With GW (G0W0 from PBEsol), we obtain for tetragonal strontium titanium oxide (space group No. 99) a calculated minimum direct band gap of 3.974 eV. When SrTiO3 (cubic perovskite) is measured, the smallest direct gap is 3.75 eV (298 K, Gamma-Gamma).
With GLLB-SC, we obtain for rock-salt cesium iodide a calculated minimum direct band gap of 7.580 eV. Experiment gives CsI (Pm-3m) a band gap of 6.1 eV (300 K, Tl-activated scintillator).
Calculations on rosiaite-type calcium metaantimonate with DFT-HSE06 yield a calculated minimum direct band gap of 4.878 eV.
Calculations on rock-salt indium(III) nitride (space group No. 225) ([001] axis strained uniaxially by +0.75%) with DFT-r2SCAN yield a calculated minimum direct band gap of 1.183 eV. As measured, unstrained InN (P63mc) has a band gap of 0.7 eV (photoluminescence).
With DFT (LDA), we obtain for wurtzite AlSb (space group P63mc) (-2.25% biaxial strain in the (10-10) plane) a calculated minimum direct band gap of 0.820 eV. When unstrained AlSb (F-43m) is measured, the smallest direct gap is 2.27 eV (300 K).
Calculations on rhombohedral Y4GaN5 (space group No. 160) with DFT-PBEsol yield a calculated minimum direct band gap of 1.405 eV.
With DFT-HSE06, we obtain for w-boron nitride a calculated minimum direct band gap of 9.969 eV. Experimentally, BN (hexagonal (h-BN), P63/mmc) has a smallest direct gap of 6.4 eV (film, 300 K, photocurrent spectroscopy).
With DFT-HSE06, we obtain for trigonal Ce2HfO6 (space group No. 164) a calculated minimum direct band gap of 3.327 eV.
Calculations on monoclinic Mg3Zn5S8 (space group No. 6) (-2% (100) biaxial strain) with HSE06@PBE yield a calculated minimum direct band gap of 3.559 eV.
Calculations on tetragonal InGaP2 (space group No. 115) (using the InGaAs2 cell parameters) with DFT-r2SCAN yield a calculated minimum direct band gap of 0.705 eV. In the lab, unstrained Ga0.5In0.5P (alloy, F-43m) shows a band gap of 1.92 eV (298 K, totally disordered alloy, near 1:1 Ga:In).
Calculations on tetragonal Sr4As2O (space group No. 139) (using the Ba4As2O cell parameters) with DFT-PBEsol yield a calculated minimum direct band gap of 0.689 eV.
With GLLB-SC, we obtain for monoclinic zirconium(IV) chloride (space group No. 13) a calculated minimum direct band gap of 6.012 eV.
Calculations on NaLi3H8N4 (space group C2) (at 1.5 GPa) with DFT-PBEsol yield a calculated minimum direct band gap of 2.986 eV.
Calculations on KAgB2H8 (space group P3m1) with r2SCANh yield a calculated minimum direct band gap of 4.225 eV.
Calculations on rhombohedral AuInAsCl (space group No. 160) with DFT-HSE06 yield a calculated minimum direct band gap of 0.921 eV.
Calculations on rhombohedral LN (space group No. 161) with DFT-r2SCAN yield a calculated minimum direct band gap of 3.932 eV. In experiments on it, the smallest direct gap is 3.9 eV (single crystal, 298 K, direct transition).
With PBE+D3(BJ), we obtain for monoclinic ZrTiI8 (space group No. 5) (-1% (100) biaxial strain) a calculated minimum direct band gap of 1.056 eV.
Calculations on monoclinic InNbO2Te2 (space group No. 4) ([001] axis strained uniaxially by -2%) with HSE06@PBE yield a calculated minimum direct band gap of 1.164 eV.
With DFT-HSE06, we obtain for GaBP2 (space group P-4m2) (at 15 GPa) (remark: doubtful: the step to a band edge, which was taken from another method's bands, may not hold here) a calculated minimum direct band gap of 1.150 eV.
With DFT-r2SCAN, we obtain for 6H-silicon carbide (space group No. 186) a calculated minimum direct band gap of 3.555 eV. As measured, SiC (3C, F-43m) has a smallest direct gap of 6.0 eV (298 K).
Calculations on betaII-lithium orthovanadate (+1.5% (001) biaxial strain) with r2SCANh yield a calculated minimum direct band gap of 5.282 eV. Experiment gives unstrained Li3VO4 (Pmn21) an optical gap of 3.87 eV (single crystal, UV-visible transmission edge).
Calculations on trigonal lutetium(III) oxide (space group No. 164) with DFT-PBEsol yield a calculated minimum direct band gap of 4.241 eV. Experimentally, Lu2O3 (cubic, Ia-3) has a band gap of 5.8 eV.
With GW (G0W0 from PBE), we obtain for In4Se3S (space group P3m1) a calculated minimum direct band gap of 1.051 eV.
Calculations on rhombohedral ScBN2 (space group No. 160) with GW (G0W0 from PBE) yield a calculated minimum direct band gap of 3.648 eV.